GGA-PBE gives La2NiZnSe6 (R-3) a density of 6.323 g/cm³, a mean distance to the nearest neighbour of 2.593 Å, a lattice constant a of 7.401 Å, a lattice constant c of 14.55 Å and a mean distance from the Se site to its 2 nearest neighbours of 2.550 Å. GGA-PBE predicts that Tl3CdNa4 (P-4m2) has a density of 6.213 g/cm³, a mean distance to the nearest neighbour of 3.274 Å, a lattice constant a of 5.338 Å, a lattice constant c of 7.669 Å and a mean distance from the Cd site to its 8 nearest neighbours of 3.269 Å. GGA-PBEsol predicts that ordered Mg0.75Zn0.25O (P4/mmm) has a density of 4.443 g/cm³, a mean distance to the nearest neighbour of 2.103 Å, a lattice constant a of 2.991 Å, a lattice constant c of 8.449 Å and a shortest distance from Zn to another atom of 2.115 Å. rev-vdW-DF2 gives Sc2SnTe4 (R-3m) a density of 5.578 g/cm³, a mean distance to the nearest neighbour of 2.954 Å, a lattice constant a of 4.214 Å, a lattice constant c of 41.74 Å and a mean distance from the Sc site to its 6 nearest neighbours of 2.957 Å. GGA-PBE predicts that ZnGeSn2P4 (I-4) has a density of 4.287 g/cm³, a mean distance to the nearest neighbour of 2.459 Å, a lattice constant a of 6.069 Å, a lattice constant c of 10.50 Å and a mean distance from the Sn site to its 4 nearest neighbours of 2.622 Å. r²SCAN predicts that HgSTe4 (Pmmn) (at 1.5 GPa) has a density of 7.229 g/cm³, a mean distance to the nearest neighbour of 2.794 Å, a shortest distance from Hg to its first shell of neighbours of 2.935 Å, a longest distance from Hg to its first shell of neighbours of 3.117 Å and a change in volume of -13.99 %. GGA-PBEsol predicts that KLaTi2O6 (P4/mmm) has a density of 5.224 g/cm³ and a mean distance to the nearest neighbour of 2.097 Å. r²SCAN gives O3-sodium chromium oxide (R-3m) (remark: not the ground state) a density of 4.359 g/cm³, a mean distance to the nearest neighbour of 2.098 Å, a lattice constant a of 2.989 Å, a lattice constant c of 15.80 Å and a mean distance from the Cr site to its 6 nearest neighbours of 2.014 Å. When it is measured, a = 2.975, c = 15.968 Å. GGA-PBE gives ordered Ag2Sb0.5As0.5 (P4mm) a density of 8.521 g/cm³, a mean distance to the nearest neighbour of 2.776 Å, a lattice constant a of 4.253 Å, a lattice constant c of 6.767 Å and a mean distance from the Ag site to its first shell of neighbours of 2.956 Å. r²SCAN gives Hf5C2Ge2Sn (R3m) a density of 9.611 g/cm³, a mean distance to the nearest neighbour of 2.373 Å, a lattice constant a of 3.354 Å, a lattice constant c of 62.80 Å and a mean distance from the Hf site to its first shell of neighbours of 2.412 Å. r²SCAN gives CaNaP (P-62m) a density of 2.299 g/cm³, a mean distance to the nearest neighbour of 2.902 Å, a lattice constant a of 7.394 Å, a lattice constant c of 4.305 Å and a mean distance from the Na site to its 12 nearest neighbours of 3.159 Å. GGA-PBE gives Ta3NbP4 (Pmmm) a density of 9.699 g/cm³, a mean distance to the nearest neighbour of 2.512 Å, a lattice constant a of 3.577 Å, a lattice constant b of 5.075 Å, a lattice constant c of 7.164 Å and a mean distance from the P site to its 6 nearest neighbours of 2.534 Å. GGA-PBEsol gives MnMgF4 (Cmmm) a density of 3.592 g/cm³, a mean distance to the nearest neighbour of 2.014 Å, a lattice constant a of 6.736 Å, a lattice constant b of 6.745 Å, a lattice constant c of 3.159 Å and a mean distance from the Mn site to its 6 nearest neighbours of 2.105 Å. GGA-PBEsol predicts that CrWO6 (P4/mmm) has a density of 5.383 g/cm³, a mean distance to the nearest neighbour of 1.834 Å, a lattice constant a of 3.727 Å, a lattice constant c of 7.371 Å and a mean distance from the Cr site to its 6 nearest neighbours of 1.837 Å. GGA-PBEsol gives trigonal BaSi2 (P-3m1) a density of 4.348 g/cm³, a mean distance to the nearest neighbour of 2.702 Å, a lattice constant a of 4.049 Å, a lattice constant c of 5.206 Å and a mean distance from the Ba site to its 6 nearest neighbours of 3.283 Å. Experimentally, BaSi2 (P-3m1) has a density of 4.26 g/cm³ (high-pressure form, EuGe2 type) and a = 4.047, c = 5.33 Å (high-pressure form, EuGe2 type, X-ray diffraction). GGA-PBEsol gives BiSnCu3Ag3 (Pmm2) a density of 10.22 g/cm³, a mean distance to the nearest neighbour of 2.708 Å, a lattice constant a of 4.464 Å, a lattice constant b of 5.862 Å, a lattice constant c of 5.229 Å and a mean distance from the Bi site to its 12 nearest neighbours of 2.982 Å.